First-principles data

Task: estimate the HSEsol result for RuAl2 (Fddd) ((100) plane strained biaxially by +1%).
Answer: calculated Eg^dir 1.738 eV, E_strain 3.455 meV atom⁻¹ and avg. in-plane stress (+ = tension) 4.245 GPa

Q: What does M06-HF give for ε-InSe (P-6m2) (-1% uniaxial deformation along [0001])?
A: The calculated Eg^dir is 5.802 eV.
In the lab, unstrained InSe (P-6m2) shows a band gap of 1.31 eV (4 K, near-band-edge photoluminescence peak).

Q: What does SG4 give for ordered ScAl0.25Ga0.75 (Cm) (pressurized to 20 GPa)?
A: The density of states within about 0.2 eV of the Fermi energy is 1.069 states/eV per atom.

Q: What does PBEsol give for CuCd2As2O8 (P-1)?
A: The average volume per atom is 13.7 Å³/atom.

Q: What does HSE06 give for Ca4CdCuO6 (C2/m)?
A: The transverse wave speed cT in a polycrystalline solid is 3.271 km/s and the Debye temperature ΘD from the average sound velocity is 458.7 K.

Q: What does DD-RSH-CAM give for ordered TiPtGe0.5Si0.5 (R3m) (-0.75% uniaxial deformation along [0001])?
A: The calculated Eg^dir is 1.836 eV.

Task: estimate the MACE-MPA-0 (machine-learned potential) result for AuAg4Sn (C2/m).
Answer: ΔHf -0.05 eV/atom

Task: estimate the r2SCAN result for Mg2YFe2 (I4/mmm).
Answer: calculated E_gap 0.00 eV

Q: What does PET-OMat-S (machine-learned potential) give for PtNiCu2 (I-4m2)?
A: The Debye temperature ΘD from the average sound velocity is 320.0 K.

Task: estimate the PBEsol result for NaCuS (P4/nmm).
Answer: conduction-band effective mass 0.11 mₑ

Task: estimate the HISS result for ordered Sn0.5Ge0.5 (P-6m2).
Answer: calculated E_gap 0.27 eV

Task: estimate the TM result for PdB4 (R-3m).
Answer: ΔHf 0.07 eV/atom